[HISS] cotunnite-type SnCl2 [No. 62], lattice parameters and atomic positions from r2SCAN+rVV10: calculated least direct gap = 4.52 eV [observed: band gap = 3.9 eV (300 K, diffuse reflectance)]
[BLYP] monoclinic RbPb2Cl5 [No. 14]: formation energy = -1.5 eV per atom